Calculated properties

formula	space group	system	expt.	theory	remark	result
ScPtGa	P-6m2	-	-	HSEsol+SOC	-	cell volume per atom 16.6 Å³ per atom
tetragonal SrCuO2	-	-	-	MACE-MPA-0 (machine-learned potential)	-	cell volume per atom 13.6 Å³ per atom
ordered CuAlSe0.5S1.5	C2	uniaxially strained by +2% along [010], zero transverse strain	-	SOGGA	-	strain energy per atom 2.454 meV per atom; stress along the uniaxial loading direction (positive for tension) 2.238 GPa
Cu2ZnI4	P-42m	-	-	r2SCAN+SOC	doubtful	electron effective mass m* 0.26 m₀
NiZnSi	Imma	-	-	r2SCAN	-	ΔHf -0.15 eV/atom
CdHg3S2Te2	R3m	-	-	PBEsol	-	elastic constant C44 11.67 GPa; Poisson's ratio (Hill) 0.367; polycrystalline P-wave velocity 3.022 km/s; speed of sound (shear waves, polycrystal) 1.386 km/s; Debye temperature (elastic) 150.2 K
AlB4N5	I-4m2	-	-	TPSS	doubtful	hole effective mass mh* harmonically averaged over directions 0.930 m₀
YNiCuSi2	I-4m2	-	-	r2SCAN	-	room-temperature resistivity 10.6 μΩ cm
AcRhH6	R-3m	(0001) plane strained biaxially by -1%	-	HSE06	-	lowest ω_opt(Γ) (< 0 if imaginary) 84.97 cm^-1
Li2SnO3	Cmmm	-	-	DSH	-	calculated E_gap 5.87 eV
LaCoPtAs2	I-4m2	-	-	r2SCAN	-	total magnetic moment per atom 0.35 Bohr magnetons per atom
CoNi3	R-3m	+1.6% biaxial strain in the (0001) plane	unstrained CoNi3 (alloy, Fm-3m): ordered moment = 1.9 μB (for Co, neutron diffuse scattering)	LDA	-	D(E) averaged from about 0.2 eV below to about 0.2 eV above EF 1.361 states/eV per atom; Fermi-surface average of vF 2.672 10⁵ m/s; spin polarisation of the electronic states near the Fermi level -74.15 %; maximum site-projected spin moment 1.634 Bohr magnetons
ordered Ba0.5Sr0.5Cl2	P4/mmm	-	-	HSE06	doubtful: it includes the strain energy of another functional's geometry	ΔE_mix vs. Fm-3m SrCl2 and Fm-3m BaCl2 7.782 meV per atom
Fr2Li3I5	C2/m	-	-	r2SCAN	-	electron effective mass m* 0.32 m₀
AlGa2NAs2	Imm2	+2.25% strain applied along the [100] axis	-	PBEsol	without LO-TO splitting	highest phonon wavenumber at q = 0 (without LO–TO splitting) 438 cm^-1
Al2SnO5	Cmcm	-	-	PBEsol	-	ΔHf -2.50 eV/atom
KScMnCl6	P312	-	-	revPBE0	-	maximum site-projected spin moment 4.657 Bohr magnetons
SnTe2	I4/mmm	-	-	LDA	-	D(E) averaged from about 0.2 eV below to about 0.2 eV above EF 0.613 states/eV per atom
hexagonal Al4SiC4	-	-	volume = 11.20 Å³/atom (298 K, diffraction)	r2SCAN	-	cell volume per atom 11.2 Å³ per atom
SnMoS4	Cm	+4.5% biaxial strain in the (100) plane, other dimensions held	-	TM	-	D(E) averaged from about 0.2 eV below to about 0.2 eV above EF 0.363 states/eV per atom
In4P2AsSb	P3m1	-	-	CHGNet 0.3.0 (machine-learned potential)	without LO-TO splitting	highest phonon wavenumber at q = 0 (without LO–TO splitting) 217 cm^-1
ordered In0.75Ga0.25Te0.25Se0.75	Pm	-	-	EV93	-	hole effective mass mh* harmonically averaged over directions 0.812 m₀
Ca2CN2BrI	Cm	-	-	PBEsol	-	lowest ω_opt(Γ) (< 0 if imaginary) 61.79 cm^-1; orientationally averaged electronic relative permittivity εr,∞ 3.733; long-wavelength index of refraction (isotropic average) 1.932
TiVGe2Si2	F222	-	-	r2SCAN	-	λ 0.215; average distance an electron travels between collisions at room temperature 13.68 nm
Ti2NbSb	Ama2	-	-	HSE06	doubtful: it includes the strain energy of another functional's geometry	ΔHf -0.42 eV/atom
Ba2LuO3Br	P4/nmm	-	-	r2SCAN+D3(BJ)	-	low-frequency dielectric constant 22.1
ZrGeC2	P3m1	-	-	RPA@r2SCAN	-	ΔHf 0.18 eV/atom
Ta2W4Mo	R-3m	-	-	optPBE-vdW	-	ΔHf -0.12 eV/atom
InAlBP3	Cm	-	-	r2SCAN	-	polycrystalline P-wave velocity 6.939 km/s; speed of sound (shear waves, polycrystal) 4.040 km/s; Debye temperature (elastic) 503.5 K
Nb5Mo	Cmmm	-	-	PBEsol	without LO-TO splitting	highest phonon wavenumber at q = 0 (without LO–TO splitting) 237 cm^-1
PdAgO2	Pmmm	(001) plane strained biaxially by +1%	-	MACE-MPA-0 (machine-learned potential)	without LO-TO splitting	highest phonon wavenumber at q = 0 (without LO–TO splitting) 463 cm^-1
In2GaP2Bi	Cm	-	-	WC	doubtful: it includes the strain energy of another functional's geometry	ΔHf -0.11 eV/atom